Computed values

Compound & Symmetry & Case & Method & Remark & Result & experimental value \\
\hline
hexagonal RbTlSc2S4 & P-6m2 & - & r2SCAN & - & calculated minimum direct band gap 2.468 eV & - \\
trigonal Hg3Zn5S5Se3 & P3m1 & +1% biaxial strain in the (0001) plane & HSE06 & - & calculated minimum direct band gap 0.788 eV & - \\
hexagonal SrNiO3 & - & at 6 GPa & evGW@r2SCAN & - & calculated minimum direct band gap 4.151 eV; median of the energy distribution of optical transitions 6.489 eV & - \\
monoclinic Mg2Zn5STe6 & Cm & - & PBE0-1/3 & - & calculated minimum direct band gap 3.282 eV & - \\
triclinic InSe2 & P1 & - & AM05 & - & calculated minimum direct band gap 0.533 eV & - \\
hexagonal YTeF & P6_3/mmc & +3.6% uniaxial strain along [11-20] & PBEsol & - & calculated minimum direct band gap 0.862 eV & - \\
rhombohedral Li4HgP2 & R-3m & - & r2SCAN & - & calculated minimum direct band gap 1.786 eV & - \\
trigonal SrB2O3F2 & P31m & - & HSE06 & - & calculated minimum direct band gap 9.552 eV & - \\
cubic Ti4Rh4Bi3As & P-43m & - & SOGGA & - & calculated minimum direct band gap 0.738 eV & - \\
27H-SiC & P3m1 & +1% biaxial strain in the (0001) plane & AK13 & - & calculated minimum direct band gap 3.823 eV & unstrained SiC (3C, F-43m): smallest direct gap 6.0 eV (298 K) \\
rhombohedral CdSnO3 & R-3c & - & TASK & - & calculated minimum direct band gap 2.354 eV & CdSnO3 (Pnma): optical gap 3.0 eV (at an unstated temperature) \\
Ga7AlS8 & P3m1 & - & HSE06+D3 & - & calculated minimum direct band gap 2.868 eV; harmonic mean of the directional hole effective masses 0.688 m0 & - \\
monoclinic BaCa3O12 & C2 & - & HSE06 & - & calculated minimum direct band gap 4.572 eV; median of the energy distribution of optical transitions 12.28 eV & - \\
monoclinic Cd4HfSiO8 & P2/m & - & GW (G0W0@r2SCAN) & - & calculated minimum direct band gap 2.652 eV & - \\
triclinic C8H10N2O6 & P1 & +2.4% uniaxial strain along [100], other dimensions held & PBEsol+D3(BJ) & - & calculated minimum direct band gap 2.817 eV & - \\
monoclinic HfTi3O8 & Cm & -2% biaxial strain in the (100) plane & PBE0 & - & calculated minimum direct band gap 4.924 eV & - \\
triclinic C14H4Se12 & P-1 & - & HSE06+D3(BJ) & - & calculated minimum direct band gap 1.787 eV; harmonic mean of the directional hole effective masses 1.278 m0 & - \\
triclinic C5H12Cl2N4OZn & P-1 & at 1.5 GPa & HSE06+D3(BJ) & - & calculated minimum direct band gap 5.823 eV & - \\
rhombohedral As2O3 & R3m & -2% uniaxial strain along [1-100] & rVV10 & doubtful: it relaxed to a cell whose proportions differ from the given one's by over 8% & calculated minimum direct band gap 2.573 eV & unstrained As2O3 (monoclinic, P21/c): band gap 4.0 eV \\
PbMgPF & P4/nmm & - & DD-PBE0 & - & calculated minimum direct band gap 1.172 eV & - \\
monoclinic BiSe2 & C2/m & -1.2% uniaxial strain along [010] & HSE06+D3 & - & calculated minimum direct band gap 1.335 eV; elastic strain energy 0.801 meV per atom; axial stress under uniaxial loading (tensile positive) -0.736 GPa & - \\
Ca5Bi2O2 & P4/mmm & +1.2% biaxial strain in the (001) plane & HSE06 & - & calculated minimum direct band gap 1.505 eV; median of the energy distribution of optical transitions 4.577 eV; elastic strain energy 2.520 meV per atom; average in-plane normal stress (+ tensile, − compressive) 1.470 GPa & - \\
stannite Cu2CdSiTe4 & - & +2.4% biaxial strain in the (110) plane, other dimensions held & LDA & doubtful: the gap is so narrow that the bands may be crossed or inverted & calculated minimum direct band gap 0.120 eV & - \\
tetragonal CsNa2NbSe4 & I-42m & - & HSE06 & - & calculated minimum direct band gap 2.601 eV; harmonic mean of the directional hole effective masses 1.187 m0 & - \\
orthorhombic PbMg2ZnTe4 & Pmm2 & on the lattice of HgMg2ZnTe4 & LDA & - & calculated minimum direct band gap 1.428 eV & - \\
SnSe & I4/m & at 3 GPa & MS2 & - & calculated minimum direct band gap 0.895 eV & SnSe (orthorhombic, Pnma) at ambient pressure: smallest direct gap 1.2 eV (300 K) \\
hexagonal GaN & P6_3/mmc & - & WC & - & calculated minimum direct band gap 1.653 eV & GaN (2H, P63mc): band gap 3.39 eV (300 K) \\
rhombohedral Mg7Se5Te2 & R3m & +1% uniaxial strain along [11-20] & HSE06 & - & calculated minimum direct band gap 2.412 eV & - \\
elpasolite Cs2KGaF6 & - & - & HSE06 & - & calculated minimum direct band gap 8.667 eV & - \\
rhombohedral In2MoWN6 & R3 & - & HSE06 & - & calculated minimum direct band gap 2.774 eV; harmonic mean of the directional hole effective masses 0.853 m0; median of the energy distribution of optical transitions 4.925 eV & - \\
trigonal Pb2H3Cl & P-3m1 & - & HSE06 & - & calculated minimum direct band gap 2.514 eV; median of the energy distribution of optical transitions 4.813 eV & - \\
orthorhombic CaI2 & Pnma & - & DD-r2SCANH & - & calculated minimum direct band gap 5.703 eV & - \\